Q: What does GGA-PBEsol give for a (101̄0) slab of N3 Nb1 Ta2 in #189 (13.5 Å thick film)?
A: The mean NN distance is 2.045 Å, the slab thickness between the outermost nuclei is 12.53 Å and the minimum interatomic distance is 1.964 Å.

Q: What does GGA-PBE give for a (110) slab of N5 Sc4 Y1 in #87 (5.1 Å thick film)?
A: The EA is 2.75 eV.

Task: estimate the GGA-PBE result for a (010) slab of Ge2 Se1 Sn2 Te3 in #8 (10.8 Å thick film).
Answer: mean NN distance 2.765 Å, slab thickness between the outermost nuclei 8.763 Å and minimum interatomic distance 2.635 Å

As measured, O2 Si1 (phase not stated) has a band gap of 9.0 eV (300 K).
Q: What does HSE06@PBE give for O2 Si1 in #19?
A: The theoretical largest spacing between adjacent energy levels near the Fermi level is 7.410 eV and the theoretical energy separation between the highest filled and lowest empty states is 7.410 eV.

Task: estimate the r²SCAN result for a (010) slab of Ge1 Pb3 Sn2 in #44 (13.9 Å thick film) (remark: doubtful: it includes the strain energy of another functional's geometry).
Answer: surface energy per unit area 0.53 J/m2

Q: What does GGA-PBE give for the neutral point defect V_Li in F6 Hf1 Li2 in #162 (27 atoms/cell)?
A: The mean radial displacement of the defect's first coordination shell (positive outward) is 0.119 Å and the greatest distance moved by any host atom is 0.140 Å.

Q: What does r²SCAN+SOC give for the neutral point defect Geᵢ in ordered GeS₀.₅Te₀.₅ in #6 (32-atom supercell, referenced to the pure elements) (remark: doubtful: it includes the strain energy of another functional's geometry)?
A: The E_form is 1.37 eV.

Measurements on bulk W0.5Mo0.5S2 (alloy, P63/mmc) find a smallest direct gap of 1.85 eV (photoluminescence).
Q: What does HSE06@PBE give for a sheet of ordered W₀.₅Mo₀.₅S₂ in #12 (1 layer thick)?
A: The theoretical direct band gap is 2.374 eV.

Task: estimate the BLYP result for the neutral point defect V_N (site 3 of 4) in α-Ge₃N₄ (28-atom cell, N-rich growth conditions) (remark: doubtful: it includes the strain energy of another functional's geometry).
Answer: E_form 1.78 eV

Task: estimate the r²SCAN result for Hf1 N4 Nb1 Ti2 in #2.
Answer: electronic DOS in a window of about ±0.4 eV centered on the Fermi energy 0.382 states/eV per atom

Task: estimate the GGA-PBEsol result for the (11-20) surface of RuRh in R-3m (4.0 Å film).
Answer: work function 4.56 eV

Q: What does PET-OMat-S (machine-learned potential) give for a (100) slab of ordered Mg₀.₅Zn₀.₅O in #65 (7.9 Å thick film)?
A: The surface energy per unit area is 2.54 J/m2.

Q: What does GGA-PBEsol give for a (112̄0) slab of Cd1 Hg1 Te3 Zn1 in #156 (9.0 Å thick film)?
A: The EA is 3.93 eV.

Q: What does r²SCAN give for the neutral point defect V_Zr in Ga3 Zr1 in #12 (32-atom cell, Zr-rich growth conditions) (remark: doubtful: it includes the strain energy of another functional's geometry)?
A: The E_form is 2.82 eV.

Q: What does rev-vdW-DF2 give for a sheet of Ge1 Sb2 Se1 Te3 in #160 (2-layer) (remark: doubtful)?
A: The work function is 5.93 eV.

As measured, La (α, hexagonal, P63/mmc) has a work function of 3.5 eV.
Q: What does r²SCAN give for a (101̄0) slab of hexagonal close-packed La (15.9 Å thick film) (remark: doubtful: the k-mesh, or the interpolation on it, may be too coarse)?
A: The work function is 2.98 eV.

Q: What does MACE-MPA-0 (machine-learned potential) give for Cd1 Mg2 O6 Zn3 in #8?
A: The volume per atom is 13.0 A^3/atom.

Q: What does GGA-PBEsol give for the neutral point defect Ga_Al (site 1 of 2) in Al2 Ga4 In1 Sb7 in #8 (42-atom supercell, referenced to the pure elements) (remark: doubtful)?
A: The E_form is -0.01 eV.

Q: What does GGA-PBE give for ordered CdSe₀.₇₅S₀.₂₅ in #221?
A: The bulk modulus B is 64 GPa.

Task: estimate the MACE-MPA-0 (machine-learned potential) result for a (001) slab of α-ZrSi in #62 (7.9 Å thick film).
Answer: surface energy per unit area 2.21 J/m2

Q: What does GGA-PBE give for Hg1 Mg2 Te5 Zn2 in #160?
A: The C13 is 23.38 GPa, the C33 is 66.41 GPa and the C44 is 12.51 GPa.

Task: estimate the revPBE result for a (100) slab of ordered PbSe₀.₇₅Te₀.₂₅ in #12 (7.1 Å thick film).
Answer: valence band maximum below the vacuum level 4.90 eV

Q: What does LDA give for the point defect N_O (next to 2 Ta) in Nb1 O5 Ta1 in #31 (with 5% nitrogen)?
A: The lattice parameter a is 3.811 Å, the unit-cell parameter b is 3.890 Å, the cell length c is 12.91 Å, the average distance from the impurity site to the 2 nearest atoms is 1.978 Å and the atomic volume change ΔΩ/Ω0 is 0.625 %.

Task: estimate the LDA result for the (110) surface of L10 NiZn in P4/mmm (7.7 Å film) (remark: doubtful).
Answer: electronic DOS in a window of about ±0.2 eV centered on the Fermi energy 0.443 states/eV per atom